First-principles data

## MgSn5 (P-6m2)
mBEEF results
electronic DOS in a window of about ±0.2 eV centered on the Fermi energy: 0.490 states/eV per atom

## zinc-blende AlN, under biaxial strain of +1% in the (001) plane
TM results
volume per atom: 10.5 A^3/atom
observed: unstrained AlN (P63mc): volume = 10.43 Å³/atom (diffraction)

## BaLi₂S₂ (I4/mmm)
DFT (PBEsol) results
formation energy per atom: -1.66 eV/atom

## NbKCl₆ (R3̄), under 8 GPa pressure
HSE06 hybrid DFT results
calculated electronic band gap: 2.95 eV

## Pd₂InAu (P4/mmm)
PET-OMat-S (machine-learned potential) results
formation energy per atom: -0.39 eV/atom

## CdIn₂F₄ (I4/mmm)
rVV10 results
remark: without LO-TO splitting
top zone-centre optical mode: 347 cm⁻¹

## AuTi₂C MAX phase
r2SCAN meta-GGA results
volume per atom: 13.8 A^3/atom

## AlBr₂I (Cmcm)
DFT (PBEsol) results
remark: without LO-TO splitting
top zone-centre optical mode: 320 cm⁻¹

## LaPtCu4 (F-43m)
vdW-DF3-opt1 results
volume per atom: 15.0 A^3/atom

## hexagonal close-packed Ar, under 4 GPa pressure
evGW0@r2SCAN results
calculated electronic band gap: 13.90 eV
observed: Ar (fcc, Fm-3m) at ambient pressure: band gap = 14.2 eV

## FeN₂ (Pnnm)
DFT (PBEsol) results
lattice parameter a: 3.823 Å
length of lattice vector b: 4.565 Å
length of lattice vector c: 2.527 Å
mass density: 6.314 g/cm^3
average nearest-neighbor distance ⟨dNN⟩: 1.522 Å

## Pd₂MgCa₂ (Immm), under biaxial strain of +2.4% in the (001) plane
r2SCAN meta-GGA results
electronic DOS in a window of about ±0.2 eV centered on the Fermi energy: 0.406 states/eV per atom
ΔE vs. the undeformed cell: 8.987 meV/atom
half-trace of the in-plane stress tensor (compression negative): 2.592 GPa

## CoFe₂Ge (P4/mmm)
HSE06 hybrid DFT results
remark: doubtful
volume per atom: 12.8 A^3/atom

## GaAlPSb (Pmm2), +3% biaxial strain in the (010) plane
PET-MAD-S 1.6 (machine-learned potential) results
ΔE vs. the undeformed cell: 16.51 meV/atom
half-trace of the in-plane stress tensor (compression negative): 3.497 GPa

## ScLi₃As₂ (P3̄m1)
PET-OMat-S (machine-learned potential) results
modulus of rigidity (Hill average): 43.97 GPa
Hill Young's modulus EH: 104.6 GPa
elastic constant C11: 124.3 GPa
elastic constant C12: 29.57 GPa
elastic constant C13: 23.94 GPa
elastic constant C33: 103.8 GPa

## Co₄Si (I4/m), -1.5% strain applied along the [001] axis
BEEF-vdW results
electronic DOS in a window of about ±0.2 eV centered on the Fermi energy: 1.305 states/eV per atom
spin polarisation near the Fermi level: -61.35 %
largest local spin magnetic moment μ_spin: 1.239 Bohr magnetons

## Hf₂Sc₂O₅Se₂ (I4/mmm)
MACE-MPA-0 (machine-learned potential) results
modulus of rigidity (Hill average): 49.00 GPa
Hill Young's modulus EH: 130.8 GPa
elastic constant C11: 215.8 GPa
elastic constant C12: 71.65 GPa
elastic constant C13: 103.1 GPa
elastic constant C33: 202.2 GPa

## MgCd2S3 (I-4m2), +1.5% uniaxial strain along [001]
PET-OMAD-S (machine-learned potential) results
ΔE vs. the undeformed cell: 0.441 meV/atom
axial stress under uniaxial loading (tensile positive): 0.403 GPa

## La5Lu3O12 (Pm)
DFT (PBEsol) results
directionally averaged hole effective mass (harmonic mean): 2.572 mₑ
highest phonon frequency at q = 0 for the cell used in the calculation: 566.3 cm⁻¹

## Al₃CdY₃Ge₂ (P6̄2m)
r2SCAN+SOC results
formation energy per atom: -0.61 eV/atom

## AuPtMg₂Ba (I4mm)
rVV10 results
volume per atom: 24.7 A^3/atom

## Sn₂NiCaGe (I4mm)
DFT (PBEsol) results
elastic constant C33: 112.7 GPa
elastic constant C44: 26.36 GPa
direction-averaged Drude plasma frequency: 4.059 eV
intraband plasma energy for polarisation parallel to the basal plane: 4.175 eV
Drude plasma energy ħω_p along the c axis: 3.818 eV
directionally averaged resistivity–mean free path product: 21.14 10⁻¹⁶ Ω m²

## Ca2GaSi (Amm2)
SCAN results
formation energy per atom: -0.57 eV/atom

## Cu₂NiPt (P4/mmm)
vdW-DF-cx results
calculated electronic band gap: 0.00 eV